antifluorite Rb2Te by PBE0@PBE → theoretical max. energy gap near E_F 3.365 eV, theoretical HOMO-LUMO energy gap ΔE_HL 3.365 eV [experimental value: Rb2Te (phase not stated): band gap = 3.3 eV]
ordered Cd0.25Zn0.75O [P3m1] by r²SCAN → theoretical max. energy gap near E_F 0.455 eV, theoretical HOMO-LUMO energy gap ΔE_HL 0.455 eV [experimental value: Cd0.25Zn0.75O (alloy, P63mc): band gap = 2.46 eV (film, near-band-edge luminescence)]
MgZn4O5 [R3m], neutral O vacancy (site 3 of 5), 30-atom cell by rSCAN → theoretical max. energy gap near E_F 1.269 eV, theoretical HOMO-LUMO energy gap ΔE_HL 1.269 eV [experimental value: Zn0.8Mg0.2O (alloy, wurtzite, P63mc): optical gap = 3.75 eV (film, 300 K, nominal composition, Mg fraction 0.1725 by EDX, Tauc plot of absorption)]
YRbS2 [R-3m] by HSE06 → theoretical max. energy gap near E_F 3.425 eV, theoretical HOMO-LUMO energy gap ΔE_HL 3.425 eV [experimental value: YRbS2 (R-3m): band gap = 4.04 eV (doped, band edge in photoluminescence excitation)]
ordered AlAs0.5Sb0.5 [P-4m2], Cd substituting for Al, 1 in every 16 substituted by BLYP+D3(BJ) → theoretical max. energy gap near E_F 0.761 eV, theoretical HOMO-LUMO energy gap ΔE_HL 0.000 eV
Li2O [Fm-3m] by PBE → theoretical max. energy gap near E_F 5.043 eV, theoretical HOMO-LUMO energy gap ΔE_HL 5.043 eV [experimental value: band gap = 8.0 eV]
ordered Ge0.9Si0.1 [Cm] by PBEsol → theoretical max. energy gap near E_F 0.204 eV, theoretical HOMO-LUMO energy gap ΔE_HL 0.204 eV
baddeleyite-type TaNO, C substituting for N, 1 in every 8 substituted by HSEsol → theoretical max. energy gap near E_F 1.235 eV, theoretical HOMO-LUMO energy gap ΔE_HL 0.871 eV, M_tot per cell 0.998 μB, highest spin moment of any atom 0.279 μB [experimental value: undoped TaNO (P21/c): band gap = 2.5 eV (approximate value)]
1T-SnSe2 [P-3m1], Ge substituting for Sn, 1 in every 9 substituted by PBE0@PBE → theoretical max. energy gap near E_F 1.512 eV, theoretical HOMO-LUMO energy gap ΔE_HL 1.512 eV [experimental value: undoped SnSe2 (P-3m1): band gap = 1.02 eV]
GaN [Cmc21], C substituting for N, 25% C doping, +1.2% biaxial strain in the (11-20) plane by PBE+D3(BJ) → theoretical max. energy gap near E_F 1.078 eV, theoretical HOMO-LUMO energy gap ΔE_HL 0.000 eV [experimental value: undoped GaN (phase not stated): band gap = 3.4 eV (direct, approximate)]
Si, neutral H interstitial defect, 32-atom supercell by PBE → theoretical max. energy gap near E_F 0.350 eV, theoretical HOMO-LUMO energy gap ΔE_HL 0.000 eV [experimental value: undoped Si (cubic, Fd-3m): band gap = 1.11 eV]
InF3 [R-3c] by PBE → theoretical max. energy gap near E_F 3.973 eV, theoretical HOMO-LUMO energy gap ΔE_HL 3.973 eV [experimental value: band gap = 8.2 eV]